First-principles data

| Compound | Space group | System | experiment | Method | Remark | CBM depth below vacuum [eV] |
|---|---|---|---|---|---|---|
| zinc-blende gallium antimonide | - | (110) facet, film 4.3 angstroms in thickness | electron affinity = 4.06 eV (single crystal, (110) face, photoelectric threshold minus gap) | DFT (PBEsol) | - | 3.92 |
| monoclinic HgP₄ | P2₁/c, No. 14 | (010) facet, film 13.0 angstroms in thickness | - | DFT (PBEsol) | - | 4.44 |
| zinc-blende gallium(III) phosphide | - | (110) facet, film 7.8 angstroms in thickness | electron affinity = 3.74 eV ((110) face, photoemission ionisation energy less the band gap) | r2SCAN meta-GGA | - | 4.10 |
| diamond-cubic germanium | - | (111) facet, 13.1 Å film with H-terminated surfaces | - | WC | - | 4.04 |
| alpha-germanium monotelluride | R3m, No. 160 | (112̄0) facet, film 4.2 angstroms in thickness | GeTe (R3m): electron affinity = 4.2 eV (2e+20 carriers per cm³, from Al-Al2O3-GeTe junction, tunnelling) | DFT (PBE) | - | 4.07 |
| Sb₂SeTe₂ | - | V_Se (q = 0) in a sheet, 35-atom supercell | - | DFT (PBEsol) | doubtful | 4.62 |
| rhombohedral GaAlPSb | R3m, No. 160 | (112̄0) facet, film 8.2 angstroms in thickness | - | revPBE | - | 4.02 |
| bismuth oxide bromide (BiOBr) | - | free-standing 2D crystal | - | DFT (PBEsol) | - | 4.80 |
| hexagonal Ge₃C | P6₃mc, No. 186 | (112̄0) facet, film 7.3 angstroms in thickness | - | DFT (PBE) | - | 4.10 |
| CuPt-ordered In₀.₅Ga₀.₅Sb | - | (112̄0) facet, film 6.7 angstroms in thickness | - | DFT (PBEsol) | - | 4.59 |
| argutite (germania) | - | (100) facet, film 11.2 angstroms in thickness | - | HSE06 hybrid DFT | - | 6.20 |
| Sb2S3 | C2/m | sheet, 2 layers | - | PBE+D3(BJ) | - | 4.80 |
| monoclinic ordered In₀.₅Ga₀.₅N | Cm, No. 8 | (010) facet, film 8.5 angstroms in thickness | - | DFT (PBE) | - | 4.75 |
| rutile titania | P4₂/mnm, No. 136 | (100) facet, film 4.6 angstroms in thickness | TiO2 (rutile, P42/mnm): electron affinity = 4 eV | optB86b-vdW | - | 4.99 |
| HAlS₂ | - | free-standing 2D crystal | - | DFT (PBE) | - | 3.42 |
| monoclinic RbAgHfTe₃ | P2₁/m, No. 11 | (001) facet, film 10.0 angstroms in thickness | - | PW91 | - | 4.23 |
| tetragonal GaAl₂PAs₂ | I4̄m2, No. 119 | (100) facet, film 8.0 angstroms in thickness | - | HSE06@PBE | - | 3.87 |
| rhombohedral InGaPSb | R3m, No. 160 | (112̄0) facet, film 4.2 angstroms in thickness | - | DFT (PBEsol) | - | 3.74 |
| chalcopyrite-type zinc tin phosphide | - | (110) facet, film 6.0 angstroms in thickness | ZnSnP2 (chalcopyrite, I-42d): electron affinity = 4.25 eV | DFT (PBEsol) | - | 5.10 |
| monoclinic ferrous metasilicate (FeSiO₃) | C2/c, No. 15 | (001) facet, film 7.5 angstroms in thickness | - | DFT (PBE) | - | 4.74 |
| monoclinic Sn₃S₂Se₄ | Cm, No. 8 | free-standing 2D crystal, 1-layer slab | - | PBE+D3(BJ) | doubtful | 5.11 |
| trigonal GeSiCSn | P3m1, No. 156 | (112̄0) facet, film 7.4 angstroms in thickness | - | DFT (PBEsol) | - | 4.33 |
| Bi2Sb2SeSTe4 | Cm | sheet, 2 layers | - | optB88-vdW | doubtful | 5.57 |
| trigonal GaAlAsSb | P3m1, No. 156 | (112̄0) facet, film 8.4 angstroms in thickness | - | DFT (PBE) | - | 3.97 |